First-principles data

* AlSb (space group Pa-3, No. 205): DFT-r2SCAN ΔH_f -0.14 eV/atom [measured: AlSb (F-43m): formation enthalpy = -50.4 kJ/mol]
* Rb3K3OTe2 (space group Fmm2): DFT-PBEsol calculated energy band gap 1.39 eV
* VSi5C6 (space group P3m1, No. 156): r2SCAN+D3(BJ)-ATM average DOS within approximately ±0.4 eV of the Fermi level 0.129 states/eV per atom, electron spin polarization in an energy window around E_F 57.82 %, highest spin moment of any atom 0.773 μ_B
* ordered Mg0.5Zn0.5PbTe2 (space group R3m, No. 160): MACE-MPA-0 (machine-learned potential) average volume per atom 39.1 Å³/atom